| Formula | Symmetry | expt. | Method | V/N [Å³ per atom] |
|---|---|---|---|---|
| Ba6In2O (barium indium oxide) | Fm-3m | - | r2SCAN meta-GGA | 39.4 |
| C8H13NO3S | P21 | - | r²SCAN+rVV10 | 8.2 |
| V2Cr4Al3C3 (vanadium chromium aluminum carbide) | C2/c | - | r2SCAN meta-GGA | 11.5 |
| intermetallic La2Rh4PtSn3 | P-4m2 | - | r2SCAN meta-GGA | 21.1 |
| intermetallic Ni6Cu5Ga | Immm | - | r2SCAN meta-GGA | 11.0 |
| Zr3NiRhAuZn3 | P-6 | - | r2SCAN meta-GGA | 16.8 |
| Zr2CuC (zirconium copper carbide) | Cmcm | - | r2SCAN meta-GGA | 15.6 |
| Ga3Bi | P63/mmc | - | r2SCAN meta-GGA | 22.8 |
| Cs3BaCd2Cl9 (cesium barium cadmium chloride) | P-3m1 | - | r²SCAN+rVV10 | 32.3 |
| Ag2MnSb2S6 | C2/m | - | r2SCAN meta-GGA | 21.1 |
| Sr2Ir3ZnSb4 | P-4m2 | - | r2SCAN meta-GGA | 22.7 |
| Hf4CoGe (hafnium cobalt germanide) | I422 | - | r2SCAN meta-GGA | 18.6 |
| CaMn2Si2C | P4/mmm | - | r2SCAN meta-GGA | 14.3 |
| Mg5Te4S | P3m1 | - | r²SCAN+rVV10 | 31.1 |
| Cu2At3 | Imm2 | - | r²SCAN+rVV10 | 32.5 |
| C6H5N2Cl | P-1 | volume = 12.61 Å³/atom (123 K, diffraction) | r²SCAN+rVV10 | 11.2 |